Simulation summary

HSE06 predicts that RbInTe2 (I4/mcm) has a calculated direct band gap of 2.24 eV, a calculated band gap in the presence of spin-orbit coupling of 1.68 eV, a crystallographic density Dx of 5.01 g/cm3 and an energy above the convex hull of competing phases of -53 meV atom⁻¹. HSE06 gives MgTi2Ta2O10 (P42/mnm) a calculated direct band gap of 4.02 eV, a calculated band gap in the presence of spin-orbit coupling of 3.88 eV, a crystallographic density Dx of 6.50 g/cm3 and an energy above the convex hull of competing phases of 26 meV atom⁻¹. HSE06 gives PaNbO5 (Pnma) a calculated direct band gap of 3.94 eV. HSE06 predicts that tellurium disulfide (TeS2) (P-3m1) has a calculated direct band gap of 0.66 eV. HSE06 predicts that sodium aluminum dioxide (NaAlO2) (I-42d) has a calculated direct band gap of 6.07 eV. HSE06 predicts that Mg2GeS4 (Imma) has a calculated direct band gap of 1.26 eV. HSE06 gives Ga4SnO8 (C2/m) a calculated direct band gap of 4.10 eV, a crystallographic density Dx of 5.81 g/cm3 and an energy above the convex hull of competing phases of 2 meV atom⁻¹. Measurements on Ba3Lu4O9 (R3) find a band gap of 5.64 eV (powder, diffuse reflectance). HSE06 gives Ba3Lu4O9 (R3) a calculated direct band gap of 5.00 eV.